Sr2AsBr (R-3m, no. 166) / HISS / incompressibility: 30 GPa
TiPtO4 (Imm2) / LDA / electronic DOS in a window of about ±0.4 eV centered on the Fermi energy: 0.180 states/eV per atom
Cd3HgTe4 (Fmm2) / WC / calculated energy band gap: 0.3 eV [lab value: Cd0.75Hg0.25Te (alloy, F-43m): optical gap = 1.03 eV (film, electrodeposited, annealed at 300 C, optical absorption)]
C2As2F12N2Te4 (P21/c), at 8 GPa / BEEF-vdW (remark: doubtful) / harmonic mean of the directional hole effective masses: 1.380 m_0
C4H16B5NO11 (P1, no. 1), -0.75% biaxial strain in the (001) plane / SevenNet-0+D3(BJ) (machine-learned potential) / average volume per atom: 9 Å^3/atom [lab value: unstrained C4H16B5NO11 (P1): volume = 9.50 Å³/atom (120 K, diffraction)]
lanthanum nickel lithium germanide La2NiLiGe4 (Amm2, no. 38) / GGA-PBEsol / electronic DOS in a window of about ±0.2 eV centered on the Fermi energy: 0.344 states/eV per atom
La8Sb3As2S3 (C2/m, no. 12), -0.5% uniaxial strain along [001] / HSEsol+SOC / electronic DOS in a window of about ±0.4 eV centered on the Fermi energy: 0.304 states/eV per atom
K2NiPbO4 (P2/m) / r²SCAN (remark: doubtful) / harmonic mean of the directional hole effective masses: 1.560 m_0
AlGa3P2As2 (R3m, no. 160) / HSE06 / calculated min. direct gap: 1.983 eV
Heusler MnPd2Sb / GGA-PBEsol / mass density: 10.03 g/cm3 / avg. NN distance rNN: 2.757 Å / lattice constant a: 6.366 Å / average distance from the Pd site to its 8 nearest neighbors: 2.757 Å [lab value: a = 6.413 Å (diffraction)]
NaGaAsH (P6_3mc, no. 186) / r²SCAN / average volume per atom: 18 Å^3/atom
Ba2CuAgSb2 (P-6m2) / HSE06 / average volume per atom: 31 Å^3/atom
K2Ga2IBr5 (P1, no. 1) / GW (G0W0 from HSE06) / calculated min. direct gap: 2.695 eV
Co-Ni-Pt compound Co5Ni3Pt2 (Amm2, no. 38), +2.25% shear strain between [010] and [001] / HSEsol / magnetization M: 1.3 μB per atom
magnesium tin selenide Mg4SnSe5 (R-3m, no. 166), +3.38% shear strain between [0001] and [11-20] / MGGAC / calculated energy band gap: 1.6 eV
Ba-Rh-Co-Sn compound BaRhCoSn2 (P4/nmm, no. 129) / SevenNet-l3i5 (machine-learned potential) / softest optical mode frequency at q = 0 (negative if unstable): 50.32 1/cm